Calculations on Cd2SbO2(PO4) (Cmc21) with HSE06 yield a calculated minimum direct energy gap of 3.87 eV and a theoretical density of 5.61 g/cm3.
Calculations on BaCdI4 (C2/c) with HSE06+D3 yield a calculated minimum direct energy gap of 3.70 eV, a theoretical density of 5.30 g/cm3 and a formation energy with respect to competing phases of 35 meV per atom.
With HSE06, we obtain for CsAlS2 (C2/c) a calculated minimum direct energy gap of 4.54 eV.
Calculations on AuThNTe (P4/nmm) with HSE06 yield a calculated minimum direct energy gap of 1.32 eV.
With r²SCAN, we obtain for Cd3Sc2O6 (C2/m) a calculated minimum direct energy gap of 2.73 eV.
With HSE06, we obtain for α-GeTe a calculated minimum direct energy gap of 0.95 eV.
With HSE06, we obtain for RbPbSnTe2Cl (Pmn21) a calculated minimum direct energy gap of 1.10 eV, a theoretical density of 5.52 g/cm3 and a formation energy with respect to competing phases of 20 meV per atom.
With HSE06, we obtain for hexagonal LiIO3 a calculated minimum direct energy gap of 5.22 eV.
With r²SCAN+U, we obtain for CuMnO2 (C2/m) a calculated minimum direct energy gap of 1.12 eV.
With r²SCAN+D4, we obtain for ZnPoO3 (P4mm) a calculated minimum direct energy gap of 2.19 eV.
With r²SCAN, we obtain for ThSF2 (Cmcm) a calculated minimum direct energy gap of 2.11 eV.
With HSE06, we obtain for La2Pr2O4Se3 (Amm2) (remark: 4f levels left out) a calculated minimum direct energy gap of 2.44 eV.
Calculations on K2AgVSe4 (Fddd) with r²SCAN+rVV10 yield a calculated minimum direct energy gap of 1.30 eV.
Calculations on LiScO2 (I41/amd) with HSE06 yield a calculated minimum direct energy gap of 5.74 eV.
With r²SCAN+rVV10, we obtain for AgScSe2 (R-3m) a calculated minimum direct energy gap of 1.74 eV.
Calculations on TiS2Cl2 (C2/m) with HSE06+D3 yield a calculated minimum direct energy gap of 1.92 eV, a theoretical density of 2.99 g/cm3 and a formation energy with respect to competing phases of 22 meV per atom.
Calculations on Li3MgAlTe2Se2 (Pnma) with HSE06 yield a calculated minimum direct energy gap of 3.13 eV.
Calculations on Lu2O2ICl (P4mm) with HSE06 yield a calculated minimum direct energy gap of 4.49 eV.
With r²SCAN+rVV10, we obtain for BaP3 (C2/m) a calculated minimum direct energy gap of 0.88 eV.
Calculations on LaNbO2F4 (P63/m) with HSE06 yield a calculated minimum direct energy gap of 4.83 eV.
With HSE06+D3, we obtain for Al2CO (I-42d) a calculated minimum direct energy gap of 3.25 eV and a theoretical density of 3.13 g/cm3. As measured, Al2CO (wurtzite type, P63mc) has a density of 3.09 g/cm³ (X-ray density, x-ray diffraction).
With HSE06, we obtain for Rb2AgRhCl6 (P-3m1) a calculated minimum direct energy gap of 2.86 eV.
With r²SCAN, we obtain for NaSi3BO8 (P-1) a calculated minimum direct energy gap of 6.11 eV.
Calculations on rock salt LuN with HSE06 yield a calculated minimum direct energy gap of 1.58 eV. As measured, it has a smallest direct gap of 1.55 eV (optical absorption edge).
With HSE06, we obtain for Ag2HfCl6 (P-31m) a calculated minimum direct energy gap of 4.13 eV.
With HSE06, we obtain for InSnAsO6 (P312) a calculated minimum direct energy gap of 3.27 eV.